Computed values

According to PBEsol, orthorhombic GeNi₂Si (Pmn2₁) (+3% biaxial strain in the (001) plane, other dimensions held) has a mean density of states in a window of roughly ±0.2 eV centred on E_F of 0.282 states/eV per atom and an average of the two in-plane principal stresses (tension taken as positive) of 10.20 GPa.

According to HSEsol, monoclinic Mg₂CdSn₅O₈ (magnesium cadmium tin oxide) (Pm) has a calculated minimum direct band gap of 1.645 eV.

As measured, LuGa3 (Pm-3m) has a volume of 18.11 Å³/atom (diffraction). At the PET-OMAD-S (machine-learned potential) level, LuGa3 (Pm-3m) shows a volume of 17.8 Å^3/atom.

According to PBE+D3(BJ), orthorhombic Mo₃ReS₈ (molybdenum rhenium sulfide) (Pmm2) (-3% biaxial strain in the (010) plane) has a volume of 16.4 Å^3/atom.

At the PBE+D3(BJ) level, W2Mo2S7Se (P3m1) (-1.5% biaxial strain in the (0001) plane) shows a volume of 17.2 Å^3/atom.

At the WC level, monoclinic NbMo₃N₄ (niobium molybdenum nitride) (P2/m) shows a volume of 10.1 Å^3/atom.

At the SevenNet-0 (machine-learned potential) level, In2GaP3 (I-4m2) shows a lowest ω_opt(Γ) (< 0 if imaginary) of 65.96 1/cm.

As measured, MnCr2S4 (Fd-3m) has a volume of 18.45 Å³/atom (diffraction). At the PBEsol level, monoclinic MnCr₂S₄ (manganese chromium sulfide) (C2/m) shows a volume of 15.7 Å^3/atom.

At the r2SCAN level, monoclinic Ge₂S₂Sc₂Te₃ (Cm) shows a hole effective mass (harmonic mean over directions) of 0.356 m_e.

At the r2SCAN level, tetragonal KCuO (potassium copper oxide) (I4/mmm) (on the lattice of RbCuO) shows an average nearest-neighbor distance of 2.153 Å and an average K-site bond length (4 nearest neighbors) of 2.860 Å.

At the RPBE level, orthorhombic TiPb₂O₆ (titanium lead oxide) (C222) shows an E_form of -1.26 eV per atom.

At the PBE+U level, monoclinic MgNi₂Ta₂O₈ (magnesium nickel tantalum oxide) (C2/c) shows a volume of 11.3 Å^3/atom.

According to PET-OMat-S+D3(BJ) (machine-learned potential), monoclinic GeN₄Si₂ (P2₁/m) (-0.8% uniaxial strain along [010]) has a volume of 11.0 Å^3/atom.

According to Stillinger-Weber (force field), Hg5STe4 (R3m) has a volume of 31.7 Å^3/atom.

At the PBEsol level, orthorhombic PdPt₃Si₄ (palladium platinum silicide) (Amm2) shows a mean density of states in a window of roughly ±0.2 eV centred on E_F of 0.142 states/eV per atom.

According to PBE, rhombohedral TiNbC₂ (titanium niobium carbide) (R3̄m) has a mean density of states in a window of roughly ±0.2 eV centred on E_F of 0.316 states/eV per atom and an avg. Fermi velocity v_F of 6.150 10⁵ m/s.

At the PET-OMAD-S (machine-learned potential) level, cubic perovskite AlLaO₃ (at 2 GPa) shows a relative enthalpy ΔH vs. the Imma polymorph of 3.170 meV atom⁻¹.

According to revPBE, BaPb (Cmcm) has a volume of 43.6 Å^3/atom.

According to PBEsol, monoclinic Al₆As₂PSb₃ (Cm) (+0.75% shear strain between [100] and [010]) has an average nearest-neighbor distance of 2.480 Å, a minimum distance from P to its nearest neighbors of 2.386 Å and a d_max from P to its first coordination shell of 2.453 Å.

At the PBE level, monoclinic RbAgAu₆S₄ (rubidium silver gold sulfide) (Cm) (-1% uniaxial strain along [010]) shows a d_max from Ag to its first coordination shell of 2.861 Å and an average transverse strain of 0.235 %.

At the PBE level, a 2D sheet of AsBiSe₂Te (+2% biaxial strain in its plane) shows a conduction-band effective mass of 0.09 m_e.

According to HSEsol, trigonal BN₂Sc (P3m1) (at 5 GPa) has a calculated minimum direct band gap of 2.977 eV.

Experiment gives B2Cd2O5 (P-1) a = 3.449, b = 6.36, c = 9.95 Å (X-ray structure determination, on the paper's own axes). At the PBE level, triclinic B₂Cd₂O₅ (P1̄) (+1.5% biaxial strain in the (010) plane) shows a lattice parameter along the a axis of 3.578 Å, a unit-cell parameter b of 6.371 Å, a unit cell dimension c of 10.22 Å, a density ρ of 4.852 g/cm3, an average nearest-neighbor distance of 1.570 Å and a minimum distance from Cd to its nearest neighbors of 2.249 Å.

At the PBEsol level, SnSi7 (R3) shows a volume of 19.3 Å^3/atom.

At the LDA level, Si5Ge2Sn3 (Cm) (+3% biaxial strain in the (001) plane, other dimensions held) (remark: doubtful: the k-mesh, or the interpolation on it, may be too coarse) shows a mean density of states in a window of roughly ±0.2 eV centred on E_F of 0.052 states/eV per atom.

According to r2SCAN+D3(BJ), a 2D sheet of BN has an IP of 6.03 eV.

According to r2SCAN+rVV10, MoNbCN (Pm) (on the lattice of TaNbCN) has a mean density of states in a window of roughly ±0.2 eV centred on E_F of 0.452 states/eV per atom.

According to LDA, tetragonal BaCaTi₂O₆ (barium calcium titanium oxide) (I4̄2m) has a conduction-band effective mass of 1.08 m_e.

At the r2SCAN level, trigonal CdMnS₂ (cadmium manganese sulfide) (P3̄m1) (remark: not the ground state) shows a conduction-band effective mass of 0.71 m_e.

According to PBE0@PBE, Al3AsSb2 (P3m1) (-3% biaxial strain in the (10-10) plane) has a calculated VBM–CBM gap of 1.55 eV.

At the PBEsol level, trigonal CdMn₃Te₄ (cadmium manganese telluride) (P3̄m1) (spins ferromagnetic) (remark: doubtful: it includes the strain energy of another functional's geometry) shows an E_form of -0.02 eV per atom.

According to PET-OMat-S (machine-learned potential), tetragonal Sc-Zn-Pb compound Sc₂ZnPb (P4/mmm) (+4.5% uniaxial strain along [100], other dimensions held) has a lowest ω_opt(Γ) (< 0 if imaginary) of 71.85 1/cm.